Crystal; Space group; System; Theory; Remark; Result; experimental value
MoSeTe; P-3m1; atomically thin sheet, 3L; PBE+D2; doubtful; ionization energy 4.89 eV; -
K4Ta2Sb2O11N; Amm2; near configuration; LDA; doubtful: it includes the strain energy of another functional's geometry; pairwise interaction energy ΔE_int (positive = repulsive) -0.514 eV; -
ZnSnO3; C2/m; (100) surface, 19.0 Å film; HSE06@PBE; -; calculated electronic band gap 2.24 eV; bulk ZnSnO3 (R-3): band gap 3.7 eV (powder, optical absorption)
columbite-type SnO2; -; -; PBEsol; -; volume per atom 12.0 Å³/atom; SnO2 (P42/mnm): volume 11.92 Å³/atom (diffraction)